Computed values

## Ga6N5P [Cm], substitutional C impurity at the N site (site 3 of 5), 1-in-10 replacement
DFT-r2SCAN results
a-axis lattice constant: 17.42 Å
cell parameter along the b axis: 3.218 Å
c: 5.422 Å
mean distance between the dopant and its 4 nearest neighbours: 1.959 Å
ΔV_atom/V_atom: 0.199 %

## Ni3Ag3Sn2 [P-4m2], substitutional Fe impurity at the Ni site (site 2 of 3), Fe doping level: 8.33%
DFT-PBE results
a-axis lattice constant: 4.345 Å
c: 6.781 Å
mean distance between the dopant and its 8 nearest neighbours: 2.710 Å
ΔV_atom/V_atom: 0.347 %

## ZrTiSi2 [P21/m], substitutional Zn impurity at the Si site (next to 2 Si, 4 Ti and 3 Zr), with 12.5% zinc and +1% equibiaxial strain parallel to (100) in the ordered crystal's frame
DFT-PBE results
a-axis lattice constant: 5.193 Å
cell parameter along the b axis: 3.761 Å
c: 6.879 Å
mean distance between the dopant and its 9 nearest neighbours: 2.717 Å
ΔV_atom/V_atom: 0.724 %

## CsLiTeO4 [I-4], Mo substituting for Te, 1 in 4
DFT-PBE results
a-axis lattice constant: 6.021 Å
c: 8.231 Å
mean distance between the dopant and its 4 nearest neighbours: 1.782 Å
ΔV_atom/V_atom: -0.178 %

## SnGe2WO8 [Cmm2]
DFT-PBEsol results
a-axis lattice constant: 6.459 Å
cell parameter along the b axis: 6.469 Å
c: 6.217 Å

## orthorhombic PtSi [Pnma]
DFT-PBEsol results
a-axis lattice constant: 5.574 Å
cell parameter along the b axis: 3.599 Å
c: 5.920 Å
ρ_calc: 12.48 g/cm3
average distance from each atom to its closest neighbor: 2.420 Å
minimum atomic pair distance r_min: 2.420 Å
measured: a = 5.93 Å (oP8, on the paper's own axes), density 12.4 g/cm³ (300 K)

## schafarzikite-type NiSb2O4
DFT-PBEsol results
remark: not the ground state
a-axis lattice constant: 8.235 Å
c: 5.993 Å
measured: a = 8.35, c = 5.91 Å (Pb3O4 type)

## WMoS4 [R3m], substitutional In impurity at the Mo site, 1-in-4 replacement
PBE+D3(BJ) results
a-axis lattice constant: 3.227 Å
c: 35.54 Å
mean distance between the dopant and its 6 nearest neighbours: 2.539 Å
ΔV_atom/V_atom: 3.063 %

## HfTiGa2As2 [C2], substitutional Zr impurity at the Ti site, 1-in-6 replacement
DFT-PBEsol results
a-axis lattice constant: 5.130 Å
cell parameter along the b axis: 8.673 Å
c: 5.163 Å
mean distance between the dopant and its 10 nearest neighbours: 2.869 Å
ΔV_atom/V_atom: 1.051 %

## Sc3AlN4 [R-3m]
DFT-r2SCAN results
a-axis lattice constant: 3.111 Å
c: 30.35 Å
ρ_calc: 4.268 g/cm3
average distance from each atom to its closest neighbor: 2.184 Å
minimum atomic pair distance r_min: 2.119 Å

## HfZr2CN2 [P-3m1]
DFT-PBEsol results
a-axis lattice constant: 3.239 Å
c: 7.919 Å
ρ_calc: 9.252 g/cm3
average distance from each atom to its closest neighbor: 2.259 Å
minimum atomic pair distance r_min: 2.237 Å

## MoB4 [Immm]
DFT-PBEsol results
a-axis lattice constant: 2.942 Å
cell parameter along the b axis: 4.948 Å
c: 5.756 Å

## CdZn2S3 [P3m1], substitutional As impurity at the S site (next to 1 Cd and 3 Zn), As doping level: 16.7%
DFT-PBE results
a-axis lattice constant: 3.942 Å
c: 10.04 Å
mean distance between the dopant and its 4 nearest neighbours: 2.555 Å
ΔV_atom/V_atom: 2.051 %

## zincochromite (ZnCr2O4)
DFT-PBEsol results
remark: not the ground state
a-axis lattice constant: 8.310 Å
measured: a = 8.33 Å (295 K, powder X-ray diffraction)

## Ta2Si3C5 [R3m]
DFT-PBEsol results
a-axis lattice constant: 3.169 Å
c: 40.73 Å

## TaNbAl6 [C2/m]
DFT-PBEsol results
a-axis lattice constant: 9.353 Å
cell parameter along the b axis: 3.826 Å
c: 7.652 Å
ρ_calc: 5.791 g/cm3
average distance from each atom to its closest neighbor: 2.703 Å
cell angle beta (conventional cell): 114.1 degrees

## InGa3O6 [Cm]
DFT-PBE results
a-axis lattice constant: 12.81 Å
cell parameter along the b axis: 3.177 Å
c: 6.010 Å
ρ_calc: 5.851 g/cm3
average distance from each atom to its closest neighbor: 1.910 Å
mean interatomic distance between gallium and its 4 nearest neighbouring atoms: 1.925 Å

## Ba2FeNbO6 [P4/mmm], substitutional Cl impurity at the O site (next to 1 Fe and 1 Nb), Cl doping level: 16.7%
DFT-r2SCAN results
remark: not the ground state
a-axis lattice constant: 4.030 Å
c: 10.01 Å
ΔV_atom/V_atom: 20.99 %

## TaMo [Cmmm]
DFT-PBEsol results
a-axis lattice constant: 3.198 Å
cell parameter along the b axis: 4.606 Å
c: 4.442 Å
ρ_calc: 14.05 g/cm3
average distance from each atom to its closest neighbor: 2.737 Å
minimum atomic pair distance r_min: 2.737 Å

## Sc4YN5 [C2/m], substitutional C impurity at the N site (next to 4 Sc and 2 Y), C doping level: 4%
DFT-r2SCAN results
a-axis lattice constant: 10.77 Å
cell parameter along the b axis: 3.244 Å
c: 7.973 Å
mean distance between the dopant and its 6 nearest neighbours: 2.328 Å
ΔV_atom/V_atom: 0.486 %

## NiAs-type MoN
DFT-PBEsol results
a-axis lattice constant: 2.892 Å
c: 5.433 Å
ρ_calc: 9.283 g/cm3
average distance from each atom to its closest neighbor: 2.152 Å
minimum atomic pair distance r_min: 2.152 Å
measured: MoN (hexagonal): density 9.18 g/cm³ (theoretical density)

## Sn3Ge2Si [P3m1]
DFT-PBE results
a-axis lattice constant: 4.348 Å
c: 10.77 Å

## Ba2LaNbO6 [C2/m], substitutional Ti impurity at the La site, 1-in-4 replacement
DFT-PBEsol results
a-axis lattice constant: 10.46 Å
cell parameter along the b axis: 5.981 Å
c: 6.013 Å
mean distance between the dopant and its 6 nearest neighbours: 2.078 Å
ΔV_atom/V_atom: -2.663 %

## chalcopyrite ZnGeP2 [I-42d], substitutional Si impurity at the Ge site, 1-in-8 replacement
DFT (LDA) results
a-axis lattice constant: 5.381 Å
c: 10.59 Å
mean distance between the dopant and its 4 nearest neighbours: 2.256 Å
ΔV_atom/V_atom: -0.571 %